- Si5C3Ge2 [C2], (100) surface, 15.3 Å film: HSE06@PBE calculated minimum direct band gap 0.915 eV
- OsSe2, (001)-oriented film, about 9 Å thick: DFT (PBE) calculated minimum direct band gap 0.285 eV
- trigonal LaYO3 [P3m1], (11-20) facet, 3.8 Å film: HSE06@PBE calculated minimum direct band gap 4.577 eV
- rhombohedral CuGaSTe [R3m], (11-20) facet, 4.0 Å film: DFT (PBEsol) calculated minimum direct band gap 1.778 eV
- hexagonal BAs [P-6m2], two-dimensional (2D) nanosheet, 4 layers: DFT (PBE) calculated minimum direct band gap 0.530 eV; vs measured: bulk BAs (zinc blende, F-43m): smallest direct gap = 4.12 eV (300 K, spectroscopic ellipsometry)
- Ge2SSe [P21/m]: HSE06@PBE calculated minimum direct band gap 1.682 eV; vs measured: Ge2SSe (alloy, Pnma): smallest direct gap = 1.38 eV (polarised absorption and photoreflectance)
- HfZrO4 [P21], (001) surface, 5.3 Å film: DFT (PBE) calculated minimum direct band gap 2.262 eV
- Al2CTe [R3m], (11-20) surface, 3.6 Å film: hybrid DFT (HSE06) calculated minimum direct band gap 2.387 eV
- stishovite (SiO2) [P42/mnm], (1 0 0) facet, 6.3 Å film: DFT (PBE) calculated minimum direct band gap 4.714 eV; vs measured: bulk SiO2 (P42/mnm): optical gap = 8.75 eV (single crystal, 290 K, optical absorption threshold)
- wurtzite MgO [P63mc]: hybrid DFT (HSE06) calculated minimum direct band gap 5.151 eV; vs measured: MgO (rocksalt, Fm-3m): band gap = 7.5 eV (direct)
- zinc-blende GaAs, (1 1 0) facet, 8.1 Å film: PBE0@PBE calculated minimum direct band gap 2.392 eV; vs measured: bulk GaAs (sphalerite, F-43m): band gap = 1.43 eV (at Γ)
- monoclinic Sb4S3Se3 [Pm]: HSE06+D3(BJ) calculated minimum direct band gap 1.530 eV; vs measured: Sb4S3Se3 (alloy, Pnma): band gap = 1.33 eV (nanostructure, optical absorption)
- monoclinic YNbO4 [P2/c]: DFT (PBE) calculated minimum direct band gap 3.660 eV; vs measured: YNbO4 (C2/c): band gap = 4.1 eV (powder, absorption edge and luminescence excitation)
- rhombohedral PbSnSTe [R3m], (11-20) facet, 8.6 Å film: hybrid DFT (HSE06) calculated minimum direct band gap 1.419 eV
- rhombohedral LiAlS2 [R3m], (11-20) facet, 11.3 Å film: vdW-DF-cx calculated minimum direct band gap 2.464 eV
- rock-salt RbH, (1 1 0) facet, 4.2 Å film: PBE+D4 calculated minimum direct band gap 2.681 eV; vs measured: bulk RbH (Fm-3m): band gap = 4.91 eV (powder, optical transmission)
- monoclinic HgP4 [P21/c], (0 1 0) facet, 10.4 Å film: HSE06@PBE calculated minimum direct band gap 1.061 eV
- rhombohedral GeBiSbTe4 [R3m], two-dimensional (2D) nanosheet, 1 layer: hybrid DFT (HSE06) calculated minimum direct band gap 0.844 eV; vs measured: bulk GeBiSbTe4 (trigonal, R-3m): band gap = 0.2 eV
- hexagonal BN [P-6m2], two-dimensional (2D) nanosheet, 1 layer: SCAN calculated minimum direct band gap 5.261 eV; vs measured: BN (hexagonal (layered), P63/mmc): smallest direct gap = 6.42 eV (film, 300 K, photocurrent excitation spectroscopy)
- cubic InN [F-43m], (1 1 0) facet, 5.4 Å film: DFT (r2SCAN) calculated minimum direct band gap 0.884 eV; vs measured: bulk InN (zincblende, F-43m): band gap = 0.61 eV (direct)
- tetragonal Na2BrCl [P4/mmm], (1 1 0) facet, 11.5 Å film: PBE0@PBE calculated minimum direct band gap 6.616 eV
- 1T-SnSe2 [P-3m1], sheet, 5 layers: HSE06@PBE calculated minimum direct band gap 1.413 eV; vs measured: bulk SnSe2 (CdI2 type (C6), P-3m1): smallest direct gap = 1.62 eV (direct transition, optical absorption)
- AlAs, (110)-oriented film, about 10 Å thick, with Sb for the outermost As: HSE06+D3(BJ) calculated minimum direct band gap 1.716 eV
- zinc-blende CdO, (1 1 0) facet, 10.9 Å film: hybrid DFT (HSE06) calculated minimum direct band gap 1.507 eV; vs measured: CdO (Fm-3m): smallest direct gap = 2.22 eV (polycrystal, optical, degenerate n-type, annealed at 800 C, Burstein shifted, photocurrent spectroscopy)
- Pb2SSe [R-3m]: DFT (PBEsol) calculated minimum direct band gap 0.353 eV; vs measured: PbS0.5Se0.5 (alloy, Fm-3m): band gap = 0.33 eV (300 K)
- 4H-C, (0001) facet, 12.4 Å film, hydrogen-capped: HSEsol calculated minimum direct band gap 3.206 eV; vs measured: bulk C (diamond, Fd-3m): smallest direct gap = 7.3 eV (298 K)
- AlN [Fm-3m], (001) surface, 10.1 Å film: hybrid DFT (HSE06) calculated minimum direct band gap 4.321 eV; vs measured: AlN (F-43m): smallest direct gap = 5.93 eV (film, spectroscopic ellipsometry)
- trigonal MoSeTe [P3m1], two-dimensional (2D) nanosheet, 2 layers: HSE06@PBE calculated minimum direct band gap 1.229 eV
- 9R-ZnS [R3m], (11-20) surface, 3.7 Å film: HSE06+D3(BJ) calculated minimum direct band gap 4.284 eV; vs measured: bulk ZnS (zincblende, F-43m): band gap = 3.66 eV (300 K)
- rock-salt MgSe [Fm-3m]: hybrid DFT (HSE06) calculated minimum direct band gap 3.405 eV; vs measured: MgSe (zincblende, F-43m): band gap = 4.0 eV
- GaB2N3 [Imm2], (100) surface, 4.1 Å film: HSE06@PBE calculated minimum direct band gap 2.407 eV
- cassiterite (SnO2), (0 0 1) facet, 8.0 Å film: HSEsol calculated minimum direct band gap 2.170 eV; vs measured: bulk SnO2 (rutile, P42/mnm): band gap = 3.5 eV